Simulation summary

When FrYO2 in P63/mmc is calculated with HSE06 hybrid DFT, the calculated direct gap E_g,dir is 4.301 eV, the hole conductivity effective mass (directional harmonic mean) is 0.849 m_0, the Voigt–Reuss–Hill shear modulus is 41.59 GPa, the Hill Young's modulus E_H is 107.1 GPa, the second-order elastic constant C11 is 191.5 GPa and the second-order elastic constant C12 is 58.70 GPa.
We ran HSEsol+SOC on Ba2Ga2O5 in Imma and found that its calculated direct gap E_g,dir is 2.783 eV.
When GaAlSe3 in R3c is calculated with revM06, the calculated direct gap E_g,dir is 2.637 eV.
When KCaAs in P4/nmm (on the lattice of KCaP) is calculated with DD-RSH-CAM, the calculated direct gap E_g,dir is 2.834 eV.
We ran HSE06+D3 on Hf2SnS6 in P-3m1 (at 0.5 GPa) and found that its calculated direct gap E_g,dir is 2.591 eV.
We ran HISS on Mg2Si in Fm-3m and found that its calculated direct gap E_g,dir is 2.918 eV. As measured, it has a smallest direct gap of 2.17 eV (roughly, at 77 K, by reflectivity).
We ran M06-SX on Mg3ZnO4 in R-3m and found that its calculated direct gap E_g,dir is 5.772 eV.
We ran DFT-LDA on LiNO3 (lithium nitrate) in R32 and found that its calculated direct gap E_g,dir is 3.306 eV.